First-principles data

According to PET-OMat-S (machine-learned potential), LaKSiS₄ in No. 11 ((001) in-plane biaxial strain of +1.2%) has a volume of 27.2 Å³/atom. At the DFT (PBE) level, ordered W₀.₂₅Mo₀.₇₅SeTe in No. 44 ((010) in-plane biaxial strain of +2.25%) shows a calculated smallest direct gap of 0.914 eV. At the DFT (PBEsol) level, Ni₂CoHfSi₄ in No. 6 (+2% [100] uniaxial strain) shows a volume of 12.9 Å³/atom. According to DFT (PBE), a two-dimensional (2D) nanosheet of GaSbS₃ has an electron affinity of 4.69 eV. According to SevenNet-0 (machine-learned potential), K2SbNbO6 in P4/mmm has a shear modulus (Hill average) of 107.2 GPa, a Young's modulus (Hill average) of 262.4 GPa, an elastic constant C11 of 334.8 GPa, an elastic constant C12 of 63.80 GPa, an elastic constant C13 of 68.84 GPa and an elastic constant C33 of 352.0 GPa. According to DFT (PBE), Al₂Ga₂SiO₈ in No. 12 has a mean electron effective mass of 0.37 m_e. At the GLLB-SC level, ordered Hf₀.₅Zr₀.₅O₂ in No. 7 shows a calculated band gap of 7.05 eV. At the MACE-MPA-0 (machine-learned potential) level, AlCu₂Ag in No. 216 shows a volume of 14.1 Å³/atom. At the DFT (r2SCAN) level, TaNb₂TiO₈ in No. 6 shows a shortest distance from Ta to its first shell of neighbours of 1.993 Å and a longest distance from Ta to its first shell of neighbours of 2.023 Å. At the DFT (r2SCAN) level, Cr₂Sc₆CN in No. 225 shows a density of states within about 0.2 eV of the Fermi level of 0.432 states/eV per atom, a spin polarisation near the Fermi level of 27.27 % and a largest spin moment on one atom of 4.210 μB. At the HSE06@PBE level, GaB₂P₃ in No. 36 ((100) in-plane biaxial strain of +2.4%) shows a calculated smallest direct gap of 1.452 eV. According to DFT (r2SCAN), a two-dimensional (2D) nanosheet of zirconium dibromide has an ionization energy of 4.54 eV. According to DFT (PBEsol), Zn₅MgO₆ in No. 156 ((0001) in-plane biaxial strain of -2%) has a strain normal to the (0001) plane of 2.023 %. At the rigid-ion Morse (force field) level, Ti₂ZrBa₃O₉ in No. 65 (-3% [100] uniaxial strain) shows a volume of 13.3 Å³/atom. At the DFT (PBE) level, Rb2SnF6 in P-3m1 shows a static dielectric constant of 8.3. According to DFT (r2SCAN), zirconium dioxide in No. 137 (+3.6% [110] uniaxial strain) has a mean electron effective mass of 0.78 m_e. At the MACE-MPA-0 (machine-learned potential) level, SnRuPb₂O₆ in No. 123 shows a lowest optical phonon at the zone centre (negative if imaginary) of -88.15 cm⁻¹. At the DFT (PBEsol) level, RuTiCa₂O₆ in No. 123 (remark: doubtful) shows a largest spin moment on one atom of 0.175 μB. At the r2SCAN+rVV10 level, HfTiN2 in C2/m (+2.4% biaxial strain in the (001) plane) shows a density of states within about 0.2 eV of the Fermi level of 0.429 states/eV per atom. At the DFT (PBEsol) level, ordered PtGe₀.₅Si₀.₅ in No. 25 (cell parameters taken from Ni₂GeSi) shows a density of states within about 0.2 eV of the Fermi level of 0.104 states/eV per atom. According to HSEsol, 6H-silicon carbide (initial symmetry P63mc) has a calculated band gap of 2.90 eV. Measurements on it find a band gap of 3.02 eV (6H). At the PET-OMat-S+D3(BJ) (machine-learned potential) level, ordered W₀.₂₅Mo₀.₇₅S₂ in No. 44 (under +3.6% shear between [100] and [001]) shows an energy relative to the unstrained cell of 5.752 meV/atom and a shear stress of 2.933 GPa. According to DFT (PBE), Ta₂Mn₂O₇ in No. 227 ((001) in-plane biaxial strain of +0.8%) (remark: not the ground state) has a net magnetic moment of 0.91 μB/atom. At the RPBE level, PdTeSe in No. 12 (+1.5% [010] uniaxial strain) shows a density of states within about 0.2 eV of the Fermi level of 0.458 states/eV per atom. According to DFT (PBE), Ni₃Tb₂Si₅ in No. 72 (remark: 4f levels left out) has a calculated gap between filled and empty bands at the mesh's k-points, which can be wider than the band gap (0 if under 0.1 eV) of 0.00 eV. At the DFT (PBE) level, Sr2BiNbO6 in P4/mmm shows a volume of 15.6 Å³/atom. At the DFT (PBE) level, goethite (HFeO2) in Pnma (+3% biaxial strain in the (010) plane) shows a volume of 9.2 Å³/atom. Experimentally, unstrained HFeO2 (Pnma) has a volume of 8.63 Å³/atom (273 K, diffraction). At the DFT (PBEsol) level, SnHfSrBaO₆ in No. 129 shows a lowest optical phonon at the zone centre (negative if imaginary) of -135.6 cm⁻¹. According to DFT (LDA), ZnSn₄Se₅ in No. 139 has a formation energy of -0.35 eV/atom. According to DFT (PBE), NbTaO₅ in No. 107 (remark: doubtful: it includes the strain energy of another functional's geometry) has a formation energy of -2.69 eV/atom. According to PET-MAD-S 1.6 (machine-learned potential), Sn5C3 in Pmm2 has a volume of 19.6 Å³/atom. At the DFT (PBE) level, Ni₃Zr₂Hf in No. 38 (+1.2% [100] uniaxial strain) shows a longest distance from Zr to its first shell of neighbours of 2.757 Å and a mean transverse strain of -0.468 %.